First-principles data

r²SCAN run on DyTiSi (P4/nmm) (remark: 4f moments left out) finished: largest atomic moment = 0.69 μB, magnetisation = 0.09 T, size of the spin polarisation at Fermi level = 29 %, lead of parallel spins over the best other order = 37 meV per magnetic atom; vs observed: ordered moment 9.4 μB (for Dy, 2 K, neutron powder diffraction)
r2SCAN+rVV10 run on LiAgSiF6 (P-31c, No. 163) finished: mean electron effective mass = 0.65 m_e
r²SCAN run on La31Cr (Pm-3m, No. 221) finished: shear modulus = 15 GPa, Young's modulus = 35 GPa
r²SCAN run on Hf4CoGa (P4/mcc, No. 124) finished: bulk modulus = 124 GPa
HSE run on LiMg6CrO8 (P4/mmm, No. 123) finished: volume = 9.0 Å³/atom
HSE run on LaYO2(O2) (Cm, No. 8) finished: computed band gap = 5.52 eV
r2SCAN+rVV10 run on AgCdInSe3 (C2221, No. 20), (011)-oriented surface finished: surface energy = 0.47 J/m2
HSE run on LiMnVO4 (Cmcm) finished: volume = 11.3 Å³/atom; vs observed: volume 11.45 Å³/atom (297 K, diffraction)
G₀W₀@r2SCAN, with the vacuum from r2SCAN run on ScAlN2 (Pna21, No. 33), (100)-oriented surface (remark: about 0.4 eV less on a face of like energy) finished: electron affinity by G0W0 = 0.85 eV, ionisation energy by G0W0 at the most stable face = 5.67 eV
the study of adsorption in the RPA (on RPBE's orbitals and structures) run on WRu3 (P63/mmc), (0001) surface, sites: 2 finished: energy of CO on one atom less that at its best other site, in the RPA = -0.03 eV
r²SCAN run on La4Ir2Cl (R-3m) finished: volume = 31.6 Å³/atom
r2SCAN+U run on LiVO(AsO4) (Pnma, No. 62) finished: bulk modulus = 96 GPa
HSEsol run on Ca4ZnO5 (R-3m) finished: computed band gap = 5.03 eV
r²SCAN run on YScAl (P63/mmc), (11-24) surface finished: surface energy = 1.18 J/m2
r2SCAN+rVV10 run on Sc5Sb4Se (Immm) finished: formation energy = -1.27 eV/atom
r²SCAN run on Co16Ru47Cd (Cm) finished: formation energy = 0.15 eV/atom
r²SCAN run on Hg15Cd16WO16Se16 (P1, No. 1) finished: formation energy = -0.62 eV/atom
r2SCAN+rVV10 run on AgGaTeSe (Cc), neutral Ag vacancy, Ag-rich finished: formation energy = 0.42 eV
r2SCAN+rVV10 run on SrCa3O4 (Pm-3m) finished: shear modulus = 76 GPa, Young's modulus = 186 GPa
r2SCAN+rVV10 run on TiWRe (I4mm, No. 107) finished: formation energy = -0.32 eV/atom
r2SCAN+rVV10 run on hexagonal ZnSe finished: flatness of the equilibrium shape = 1, mean surface energy of the equilibrium shape = 0.604 J/m²; vs observed: ZnSe (F-43m): surface energy 0.6 J/m² ((110) face, fracture energy, fracture experiments)
r²SCAN run on orthorhombic BaZn2As2 finished: shear modulus = 35 GPa, Young's modulus = 87 GPa
r2SCAN+rVV10 run on antiperovskite Sr3BiN finished: density = 5.73 g/cm³, energy above competing phases = -175 meV/atom, cohesive energy = 3.73 eV/atom
the study of doping limits (r2SCAN+rVV10, against HSE06's band edges) run on monoclinic GeP (C2/m) finished: p-type doping limit above the valence-band top = -0.34 eV, n-type doping limit below the conduction-band bottom = 0.13 eV